[MACE-MPA-0 (machine-learned potential)] Nb3MnO6 (space group P6_322, hexagonal): V/N = 13.0 Å³ per atom; vs experimental value: Nb3MnO6 (Immm): volume = 11.77 Å³/atom (298 K, diffraction)
[DFT (PBEsol)] WCo3 (space group P-6m2, hexagonal): V/N = 11.9 Å³ per atom; vs experimental value: WCo3 (P63/mmc): volume = 11.69 Å³/atom (diffraction)
[PET-OMAD-S (machine-learned potential)] SnTe2 (space group P-3m1, trigonal): V/N = 29.9 Å³ per atom
[DFT (r2SCAN)] AuAgPdSn (space group Ama2, orthorhombic): V/N = 17.8 Å³ per atom
[DFT (r2SCAN)] MgTaPd6 (space group P4/mmm, tetragonal): V/N = 15.2 Å³ per atom
[rev-vdW-DF2] ZrRe3S5Te3 (space group P3m1, trigonal): V/N = 20.9 Å³ per atom
[rVV10] C3H9ClSi (space group P2_1/m, monoclinic): V/N = 10.6 Å³ per atom; vs experimental value: volume = 11.72 Å³/atom (157 K, diffraction)